Computed values

1. Pb2HfTiO6 [P4mm]: PBE calculated smallest direct gap 2.854 eV
2. Cd2MgF6 [P-3m1]: GW (G₀W₀@PBEsol) calculated smallest direct gap 6.791 eV
3. rhombohedral CdZnSn2O6 [R3, No. 146], under +1.12% shear between [1-100] and [0001]: HSE06@PBE calculated smallest direct gap 3.043 eV
4. tetragonal LiPN2 [I-42d, No. 122], -1.5% (001) biaxial strain, out-of-plane dimension fixed: r²SCAN calculated smallest direct gap 5.100 eV
5. trigonal Ga2AlN3 [P3m1, No. 156], P3m1 ordered phase, 17% dissimilar pairs: HSE03 calculated smallest direct gap 3.644 eV [measured: Ga2AlN3 (alloy, P63mc): band gap 4.09 eV (film, photoluminescence peak)]
6. perovskite NaZnF3, -1.5% (001) biaxial strain: HSE06@PBE calculated smallest direct gap 6.424 eV
7. BAlN2 [P-4m2]: GW (G₀W₀@PBEsol) calculated smallest direct gap 4.537 eV
8. tetragonal Ba2HfZrO6 [P4/mmm, No. 123]: r²SCAN calculated smallest direct gap 3.951 eV
9. orthorhombic AlB3N4 [Imm2, No. 44], pressurized to 8 GPa: HSE06@PBE calculated smallest direct gap 3.602 eV
10. β-quartz GeO2 [P6222]: HSE06 calculated smallest direct gap 5.316 eV [measured: GeO2 (rutile, P42/mnm): band gap 4.68 eV (10 K, optical absorption)]
11. chalcopyrite CdGeP2 [I-42d, No. 122]: PBE calculated smallest direct gap 0.614 eV [measured: band gap 1.72 eV (chalcopyrite)]
12. YScInN3 [I4mm], -1% biaxial strain in the (100) plane: HSE03 calculated smallest direct gap 1.481 eV
13. monoclinic Zn2As2O7 [C2/m, No. 12]: PBE0@PBE calculated smallest direct gap 4.699 eV
14. rhombohedral ScIn2GaO6 [R3, No. 146], +0.75% (0001) biaxial strain: PBEsol calculated smallest direct gap 2.474 eV
15. monoclinic Sn5Ge3O8 [Cm, No. 8]: r²SCAN calculated smallest direct gap 1.833 eV
16. rhombohedral InGaZnO4 [R3m, No. 160], +2.4% (0001) biaxial strain: HSE06 calculated smallest direct gap 2.743 eV [measured: unstrained InGaZnO4 (R-3m): band gap 3.27 eV (powder, optical gap)]
17. YNbO4 [Cmmm], at 7.5 GPa: PBE calculated smallest direct gap 2.521 eV [measured: YNbO4 (monoclinic fergusonite, C2/c) at ambient pressure: band gap 4.55 eV (powder, UV-vis diffuse reflectance)]
18. tetragonal SrAgSeF [P4/nmm, No. 129]: PBEsol+D3(BJ) calculated smallest direct gap 1.145 eV
19. monoclinic MgZn4CdO6 [C2, No. 5]: rSCAN calculated smallest direct gap 1.231 eV
20. orthorhombic Sc3InN4 [Cmmm, No. 65]: GW (G₀W₀@PBEsol) calculated smallest direct gap 1.773 eV
21. tetragonal AlHf2VO8 [I-4, No. 82]: HSE06 calculated smallest direct gap 3.166 eV
22. Na2ClBr [R-3m]: PBEsol calculated smallest direct gap 4.252 eV
23. monoclinic Pb2Bi2Te5 [Cm, No. 8]: r2SCAN+rVV10 calculated smallest direct gap 0.317 eV
24. monoclinic Ga2B3N3As2 [Cm, No. 8], pressurized to 6 GPa: PBE0@PBE calculated smallest direct gap 2.626 eV